First-principles data

Measurements on MgCl2 (P-3m1) find a = 3.641, c = 5.927 Å (diffraction). β-magnesium chloride was studied in PBE+D3(BJ), where its cell length a equals 3.614 Å and its length of lattice vector c equals 5.833 Å.
Within DFT-PBE, substitutional Pd on the Pt site (Pd_Pt) (4-fold site) in tetragonal LaPt₂Si₂ in P4/nmm (dopant: Pd, 12.5%) is found to have a cell length a of 4.321 Å, a length of lattice vector c of 9.895 Å, an average bond length at the dopant site (4 nearest neighbors) of 2.539 Å and a change in cell volume per atom of 0.033 %.
In experiments on CdSO4 (Pmn21), a = 6.558, b = 4.698, c = 4.719 Å (diffraction, on the paper's own axes) and the density is 4.691 g/cm³ (293 K). Within DFT-PBE, alpha-cadmium sulfate in Pmn2₁ is found to have a cell length a of 6.561 Å, a cell length b of 4.866 Å, a length of lattice vector c of 4.894 Å, a density ρ of 4.432 g cm⁻³, a ⟨dNN⟩ of 1.625 Å and a shortest interatomic distance of 1.485 Å.
trigonal ZrSSe in P3̄m1 was studied in PBE+D3(BJ), where its cell length a equals 3.688 Å, its length of lattice vector c equals 11.76 Å, its density ρ equals 4.850 g cm⁻³, its ⟨dNN⟩ equals 2.598 Å and its average layer-to-layer distance equals 5.878 Å.
In the lab, CdCr2S4 (Fd-3m) shows a = 10.247 Å (cubic spinel, 300 K, X-ray diffraction) and a density of 4.23 g/cm³ (spinel). Within DFT-PBE, spinel cadmium chromium sulfide in Fd3̄m is found to have a cell length a of 10.31 Å, a density ρ of 4.177 g cm⁻³, a ⟨dNN⟩ of 2.437 Å and a Cr–neighbour distance averaged over the 6 closest atoms of 2.424 Å.
Within PBE+D3(BJ), hexagonal AlBNAs in P6̄m2 is found to have a cell length a of 3.257 Å, a length of lattice vector c of 6.615 Å, a density ρ of 3.463 g cm⁻³, a ⟨dNN⟩ of 1.880 Å and an As–neighbour distance averaged over the 3 closest atoms of 1.880 Å.
rhombohedral MoCoNi₃Si₇ in R3m was studied in DFT (r2SCAN), where its cell length a equals 3.780 Å and its length of lattice vector c equals 38.46 Å.
Substitutional In on the Zn site (In_Zn) in monoclinic Mg₂Zn₂SiGeS₈ in C2/m (1/4 substitution) was studied in DFT (r2SCAN), where its cell length a equals 12.62 Å, its cell length b equals 7.298 Å, its length of lattice vector c equals 7.242 Å, its average bond length at the dopant site (6 nearest neighbors) equals 2.586 Å and its change in cell volume per atom equals 2.267 %.
Within DFT-PBE, substitutional Te on the Br site (Te_Br) in cubic Li₄Br₃Cl in Pm3̄m (1/12 substitution) is found to have a cell length a of 5.500 Å, an average bond length at the dopant site (6 nearest neighbors) of 2.893 Å and a change in cell volume per atom of 4.109 %.
Within DFT-PBEsol, Sc substituting for Zr in HfZrC2 in P4/mmm (1 in 8) is found to have a cell length a of 3.277 Å, a length of lattice vector c of 4.635 Å, an average bond length at the dopant site (6 nearest neighbors) of 2.324 Å and a change in cell volume per atom of -0.248 %.
Within DFT-PBEsol, substitutional N on the O site (N_O) (next to 2 W) in orthorhombic RuWO₅ in Amm2 (doped with 10% nitrogen, biaxially strained by +0.75% in the ordered crystal's own (100) plane) is found to have a cell length a of 3.703 Å, a cell length b of 3.933 Å, a length of lattice vector c of 12.37 Å, an average bond length at the dopant site (2 nearest neighbors) of 1.845 Å and a change in cell volume per atom of -0.575 %.
Within DFT-PBE, monoclinic CdAl₇ in P2/m is found to have a cell length a of 4.964 Å, a cell length b of 2.907 Å, a length of lattice vector c of 9.895 Å and a β (conventional cell) of 102.1 °.
In the lab, SnS2 (α) shows a density of 4.5 g/cm³. Within DFT (r2SCAN), tetragonal tin disulfide in I4̄2d is found to have a cell length a of 5.901 Å, a length of lattice vector c of 9.932 Å, a density ρ of 3.512 g cm⁻³, a ⟨dNN⟩ of 2.410 Å and a shortest interatomic distance of 2.410 Å.
Within DFT-PBEsol, Pb5Se4Te in R-3m is found to have a cell length a of 4.363 Å, a length of lattice vector c of 53.41 Å, a density ρ of 8.370 g cm⁻³, a ⟨dNN⟩ of 3.069 Å and a shortest interatomic distance of 3.052 Å.
B substituting for C (next to 4 Hf, 1 Nb and 1 Ta) in HfTaNbC3 in I4mm (6.67% B) was studied in DFT-PBE, where its cell length a equals 3.214 Å, its length of lattice vector c equals 13.60 Å, its average bond length at the dopant site (6 nearest neighbors) equals 2.291 Å and its change in cell volume per atom equals 0.603 %.
Within DFT-PBEsol, substitutional Ge on the As site (Ge_As) in tetragonal aluminum arsenide in I4̄m2 (1-in-27 doping, with -1% equibiaxial strain parallel to (001)) is found to have a cell length a of 3.974 Å, a length of lattice vector c of 5.772 Å, an average bond length at the dopant site (4 nearest neighbors) of 2.447 Å and a change in cell volume per atom of 0.382 %.